Calculated properties

cubic silicon pyrophosphate (space group Pa-3) / DFT-HSE06 (remark: without LO-TO splitting) / highest phonon wavenumber at q = 0 (without LO–TO splitting): 1378 cm^-1 [experiment: highest zone-centre phonon 1234 cm⁻¹ (cubic, polycrystal, Ag mode, Raman spectroscopy)]
fcc calcium (space group Fm-3m) / r2SCAN+D3 / cell length a: 5.526 Å [experiment: a = 5.588 Å (fcc)]
zinc-blende InP (space group F-43m) / DFT-HSE06 / atomic volume: 26 Å^3/atom [experiment: volume 25.03 Å³/atom (diffraction)]
strontium gallate (space group P21/c) / B3LYP / formation energy: -2.4 eV atom⁻¹
gamma-titanium aluminide / r2SCANh / cell length a: 2.813 Å / unit cell dimension c: 4.105 Å [experiment: TiAl (tetragonal P4/mmm): a = 2.831, c = 4.067 Å (phase in multiphase Ta-doped Ti-Al alloy, XRD Rietveld refinement)]
Hf3Ge2 (space group P4/mbm) / B3LYP / atomic volume: 19 Å^3/atom
chalcopyrite copper gallium sulfide / BEEF-vdW / atomic volume: 20 Å^3/atom [experiment: volume 18.72 Å³/atom (diffraction)]
V2AlC MAX phase (space group P63/mmc) / DFT-r2SCAN / isotropic shear modulus: 139 GPa / effective isotropic Young modulus Y: 333 GPa / ν (polycrystalline): 0.202 / elastic stiffness c11: 354 GPa / elastic stiffness c12: 87.5 GPa / elastic stiffness c13: 111 GPa [experiment: shear modulus 116 GPa (polycrystal, ultrasonic speeds of sound), Young's modulus 283 GPa (211 MAX phase), Poisson's ratio 0.2 (211 MAX phase)]
TlAsS2 (space group P21/c) / DFT-HSE06 / atomic volume: 28 Å^3/atom [experiment: volume 25.86 Å³/atom (diffraction)]
Ba2B10O17 (space group P-1), on the r2SCAN structure / evGW0 / computed E_g^dir: 9.46 eV
PbFeO(BO3) (space group Pnma) / HSEsol / computed VBM–CBM gap: 3.5 eV
orthorhombic YF3 (space group Pnma) / r2SCAN0 / computed VBM–CBM gap: 11.6 eV